First-principles data

r²SCAN+D3(BJ) gives rhombohedral Bi3 Se4 (space group R-3m, rhombohedral) an atomic volume of 29 Å³ per atom. In experiments on Bi3 Se4 (R-3m), the volume is 29.67 Å³/atom (diffraction).
r2SCAN meta-GGA predicts that elpasolite-type Cs₂KBiBr₆ has an atomic volume of 42 Å³ per atom.
r²SCAN+D3(BJ) gives monoclinic gold(III) chloride (AuCl₃) (space group P2₁/c, monoclinic) (-1.5% axial strain in the [100] direction) an atomic volume of 26 Å³ per atom. In the lab, unstrained AuCl3 (P21/c) shows a volume of 26.81 Å³/atom (diffraction).
HSE06 hybrid DFT gives cubic Co1 Ir1 Mg1 Sn1 (space group F-43m, cubic) an atomic volume of 16 Å³ per atom.
HSE06 hybrid DFT predicts that tetragonal As1 Bi2 Ga3 (space group P4/mmm, tetragonal) has an atomic volume of 23 Å³ per atom.
PET-OMat-S (machine-learned potential) predicts that tetragonal Al2 Lu1 Pt2 (space group P4/nmm, tetragonal) (-2% axial strain in the [110] direction) has an atomic volume of 18 Å³ per atom.
HSE06 hybrid DFT gives tetragonal Cd1 Ge2 Pd1 Pt1 (space group I-4m2, tetragonal) an atomic volume of 18 Å³ per atom.
PET-OMat-S (machine-learned potential) gives tetragonal Al3 Fe1 Ru4 (space group P4/mmm, tetragonal) an atomic volume of 13 Å³ per atom.
DFT (PBEsol) gives orthorhombic O4 Pd1 Pt1 Rb2 (space group Amm2, orthorhombic) an atomic volume of 21 Å³ per atom.
r2SCAN meta-GGA predicts that rhombohedral Ni5 Pd1 Se2 Te6 (space group R3m, rhombohedral) (P = 1 GPa) has an atomic volume of 21 Å³ per atom.
BEEF-vdW gives SrMg2InGe (space group I4mm) an atomic volume of 26 Å³ per atom.
DFT (PBEsol) predicts that orthorhombic Al4 Cu2 Rh1 (space group Cmmm, orthorhombic) ((001)-plane biaxial strain: +2%) has an atomic volume of 15 Å³ per atom.
MACE-MPA-0 (machine-learned potential) predicts that L21 TiCu₂Al ((111)-plane biaxial strain: -2.4%) has an atomic volume of 13 Å³ per atom. In the lab, unstrained TiCu2Al (Fm-3m) shows a volume of 13.66 Å³/atom (diffraction).
HSE06 hybrid DFT predicts that SrCaNi4F12 (space group C2/m) (+2% biaxial strain in the (001) plane) has an atomic volume of 14 Å³ per atom.
DFT (PBEsol) gives trigonal Ac1 Fe1 H6 Li1 (space group P3m1, trigonal) an atomic volume of 10 Å³ per atom.
PET-OMat-S (machine-learned potential) predicts that rhombohedral magnesium oxide (MgO) (space group R3m, rhombohedral) has an atomic volume of 12 Å³ per atom. Experimentally, MgO (Fm-3m) has a volume of 9.34 Å³/atom (diffraction).